## Y₂S₂Te (P3̄m1)
LDA results
E_form: -2.0 eV atom⁻¹

## CuSbS (Pmn2₁)
PBEsol results
E_form: -0.2 eV atom⁻¹

## Zn₂LaGe₂ (P3̄m1)
LDA results
E_form: -0.4 eV atom⁻¹

## CdAsSe3 (R-3)
r²SCAN+D3(BJ) results
E_form: -0.3 eV atom⁻¹

## nickel monosilicide (NiSi) (P4/nmm)
MS1 results
E_form: -0.4 eV atom⁻¹
experimental value: NiSi (Pnma): formation enthalpy -89.6 kJ/mol (298 K)

## InPd₃ (Pmmn)
BLYP results
remark: doubtful: it includes the strain energy of another functional's geometry
E_form: -0.3 eV atom⁻¹
experimental value: InPd3 (I4/mmm): formation enthalpy -212.6 kJ/mol (powder, 320 K, liquid-tin solution calorimetry)

## MoCuPt (I4mm)
rSCAN results
remark: doubtful: it includes the strain energy of another functional's geometry
E_form: -0.1 eV atom⁻¹

## Zn₂Cd₂STe₃ (Amm2)
r²SCAN+SOC results
E_form: -0.6 eV atom⁻¹

## ZnCdMg₄Se₆ (P2/m)
PBEsol results
E_form: -1.0 eV atom⁻¹

## Ga₃InP₃As (Cm)
LDA results
E_form: -0.3 eV atom⁻¹

## RhLiSe₂ (R3̄m)
LDA results
E_form: -0.7 eV atom⁻¹

## AlInLa₂ (Fm3̄m)
SevenNet-0 (machine-learned potential) results
E_form: -0.4 eV atom⁻¹